Calculated properties

At the Stillinger-Weber (force field) level, Cd$_2$Hg$_4$STe$_5$ in P3m1 shows a cell volume per atom of 32.1 Å³/atom.

According to PET-OMAD-S (machine-learned potential), PdSO$_4$ (palladium sulfate) in C2/c has a cell volume per atom of 14.6 Å³/atom.

According to PBEsol+D3, SBr in Aea2 (at 6 GPa) has a cell volume per atom of 20.7 Å³/atom. Measurements on SBr (Aea2) at ambient pressure find a volume of 30.02 Å³/atom (diffraction).

At the PET-MAD-S 1.6 (machine-learned potential) level, CdPo (cadmium polonide) in F-43m shows a cell volume per atom of 38.0 Å³/atom. In experiments on CdPo (F-43m), the volume is 37.01 Å³/atom (diffraction).

At the r²SCAN level, Ag2Sc2S3Se in C2 (-2% biaxial strain in the (001) plane) shows a cell volume per atom of 24.7 Å³/atom.

According to M06-SX, Ba$_3$Au$_2$Zn$_2$As$_4$ (barium gold zinc arsenide) in P-3m1 has a cell volume per atom of 26.2 Å³/atom.

According to HSE, In$_3$GaP$_2$As$_2$ in Amm2 has a cell volume per atom of 25.7 Å³/atom.

According to PET-MAD-S 1.6 (machine-learned potential), TaMoN2 in Pmn21 has a cell volume per atom of 12.4 Å³/atom.

According to SevenNet-0 (machine-learned potential), TiNiSi4 in P4/mmm (+0.8% biaxial strain in the (100) plane) has a cell volume per atom of 15.2 Å³/atom.

According to PET-OMAD-S (machine-learned potential), monoclinic HfO2 in P21/c (at 6 GPa) has a cell volume per atom of 10.9 Å³/atom. Experiment gives HfO2 (P21/c) at ambient pressure a volume of 11.53 Å³/atom (diffraction).

At the PET-OMAD-S (machine-learned potential) level, BaO (barium oxide) in P6$_3$/mmc (at a pressure of 2 GPa) shows a cell volume per atom of 23.6 Å³/atom.

According to GGA-PBEsol, TaRu in Cmmm has a cell volume per atom of 15.5 Å³/atom. When TaRu (P4/mmm) is measured, the volume is 15.96 Å³/atom (diffraction).

At the r²SCAN+SOC level, GaAl$_3$P$_3$As in Pm shows a cell volume per atom of 21.1 Å³/atom.

According to GGA-PBEsol, W4GaC2As in P-6m2 has a cell volume per atom of 13.2 Å³/atom.

At the r²SCAN level, Sn6Se2Te3S in C2 shows a cell volume per atom of 30.1 Å³/atom.

According to MACE-MPA-0 (machine-learned potential), Sr$_8$BaLaZn$_2$ intermetallic in I4/mmm has a cell volume per atom of 44.3 Å³/atom.

According to OFR2, Ca2ZnNi2 in Immm (+1.6% biaxial strain in the (100) plane) has a cell volume per atom of 18.8 Å³/atom.

At the r²SCAN level, ZnPdP (zinc palladium phosphide) in F-43m shows a cell volume per atom of 15.7 Å³/atom.

According to LDA, TaP2 in P-1 has a cell volume per atom of 15.3 Å³/atom.

At the GGA-PBEsol level, InGa3Sb4 in I-42m shows a cell volume per atom of 30.0 Å³/atom.

At the r²SCAN level, CuCd$_2$As$_2$O$_8$ in P-1 shows a cell volume per atom of 13.6 Å³/atom.

At the PET-MAD-S 1.6 (machine-learned potential) level, CaCuN (calcium copper nitride) in P4$_2$/mmc shows a cell volume per atom of 15.2 Å³/atom.

According to HSEsol, ordered ZnSe$_{0.8}$Te$_{0.2}$ in I-4m2 has a cell volume per atom of 23.4 Å³/atom.

At the GGA-PBEsol level, Ta2W2Co in I4/mmm (remark: not the ground state) shows a cell volume per atom of 15.4 Å³/atom.